| formula | space group | system | experiment | method | remark | result |
|---|---|---|---|---|---|---|
| alpha-Si3N4 | P31c | C substituting for N (site 2 of 4), 1 in 16 | - | GGA-PBE | - | length of lattice vector a 7.923 Å; c-axis lattice parameter 5.615 Å; doped-site bond distance d_avg, averaged over the 3 nearest neighbours 1.825 Å; atomic volume change ΔΩ/Ω0 1.127 % |
| As2Ga2In3P3 | R3m | (11-20) face, 4.1 Å film | - | LDA | - | calculated band gap 1.63 eV |
| Pb7S6Se | R-3m | Br dopant on a S site (BrS) (site 2 of 3), 16.7% Br | - | SCAN | - | calculated energy separation between the highest filled and lowest empty states 0.000 eV |
| AlAsGaN | P3m1 | (11-20) face, 5.3 Å film | - | GGA-PBEsol | - | CBM depth below vacuum 4.21 eV |
| Ni2Si2Y | I4/mmm | - | - | MACE-MPA-0 (machine-learned potential) | - | E_form -0.86 eV atom⁻¹ |
| AsLiRh2 | Fm-3m | - | - | r²SCAN | - | density of states N(E) averaged over approximately EF ± 0.2 eV 0.512 states/eV per atom; Fermi velocity averaged over the Fermi surface 3.044 10⁵ m/s |
| AlAs2Ga2Sb | Imm2 | (100) face, 8.3 Å film | - | GGA-PBE | - | CBM depth below vacuum 3.86 eV |
| LaYO3 (lanthanum yttrium oxide) | P3m1 | - | - | PW91 | doubtful: it includes the strain energy of another functional's geometry | E_form -3.57 eV atom⁻¹ |
| Cu4InGa3O8 | P2/m | Al substituting for Ga (site 1 of 3), 1 in 6 | - | PET-OMAD-S+D3(BJ) (machine-learned potential) | - | energy of substitution -2.72 eV |
| Au5CuSn6 | P-3m1 | - | - | GGA-PBEsol | - | E_form -0.20 eV atom⁻¹ |
| HfNiSi4 | C2/m | - | - | r²SCAN | - | density of states N(E) averaged over approximately EF ± 0.4 eV 0.292 states/eV per atom |
| YAlO3 (yttrium orthoaluminate) | R-3c | (11-20) face, 10.5 Å film | - | optB88-vdW | - | VBM depth below vacuum 6.70 eV |
| rock-salt SnTe | Fm-3m | (001) surface, 12.8 Å film | bulk SnTe (rock salt, Fm-3m): band gap = 0.18 eV | HSEsol | doubtful: the step to a band edge, which was taken from another method's bands, may not hold here | calculated lowest direct band-gap energy E_dir 0.864 eV |
| In2O3 | C2/m | (110) surface, 12.7 Å film | In2O3 (Ia-3): electron affinity = 4.5 eV | rev-vdW-DF2 | - | CBM depth below vacuum 5.36 eV |
| GeSi4C | P3m1 | neutral Si-on-C antisite, 24-atom cell | - | GGA-PBEsol | - | density of states N(E) averaged over approximately EF ± 0.4 eV 0.117 states/eV per atom |
| Ag3Au | - | (111) film, about 9 Å thick, with Sb for the outermost Au | - | revPBE | - | WF 4.27 eV |